Calculated properties

- Cs2AgCoF6 (Fm-3m): PET-OMat-S (machine-learned potential) volume 17.6 Å3/atom
- SnGe6Si (P3m1): LDA volume 23.7 Å3/atom
- TiNiSi2 (P4/mmm), +1% biaxial strain in the (001) plane: PBEsol volume 12.6 Å3/atom
- LaPdSb2 (P4/nmm): PBEsol volume 24.8 Å3/atom
- SnSi7 (P-43m), +0.5% uniaxial strain along [110]: PET-OMat-S (machine-learned potential) volume 22.1 Å3/atom
- Al2NP (P-4m2), +1.6% biaxial strain in the (110) plane: PET-OMAD-S (machine-learned potential) volume 15.0 Å3/atom
- ZnVO2S (P4/mmm): PBE volume 13.7 Å3/atom
- AgPdSn (I4/mmm): PBEsol volume 18.2 Å3/atom
- GeSi2N4 (P21/m): PET-MAD-S 1.6 (machine-learned potential) volume 11.0 Å3/atom
- hcp rhodium, at 1.5 GPa: PBEsol volume 13.5 Å3/atom [measured: Rh (Fm-3m) at ambient pressure: volume = 13.75 Å³/atom (diffraction)]
- Ru (Fm-3m): r2SCAN volume 13.6 Å3/atom [measured: Ru (P63/mmc): volume = 13.57 Å³/atom (diffraction)]
- B2 HfRu: PBEsol volume 16.5 Å3/atom [measured: volume = 16.90 Å³/atom (diffraction)]
- MgZrTa2O8 (Cm): PBE volume 13.0 Å3/atom
- PdPt3Si4 (I4mm): PBE volume 14.7 Å3/atom
- NaY2CuS4 (Cmcm): PBEsol volume 20.9 Å3/atom
- Cu2TaNbO6 (R3), at 6 GPa: PBEsol volume 10.7 Å3/atom
- Na2AgNiF6 (P21/c): PBE+U volume 13.2 Å3/atom
- half-Heusler TiNiSb: SevenNet-0 (machine-learned potential) volume 17.6 Å3/atom [measured: volume = 16.87 Å³/atom (diffraction)]
- Y3Hf3CoHg2 (Amm2): PBEsol volume 22.7 Å3/atom
- HgZn3Se4 (P3m1): PBE+D3 volume 24.4 Å3/atom
- WMo3S8 (Pmm2), +1% biaxial strain in the (010) plane: PET-OMAD-S+D3(BJ) (machine-learned potential) volume 16.6 Å3/atom
- Sc2Sn2O7 (Fd-3m): PBEsol volume 11.7 Å3/atom
- Fe2Co3Ni (Cm), +0.75% biaxial strain in the (100) plane: EAM (force field) volume 11.4 Å3/atom
- GaAlP2 (P-4m2): PET-MAD-S 1.6 (machine-learned potential) volume 20.4 Å3/atom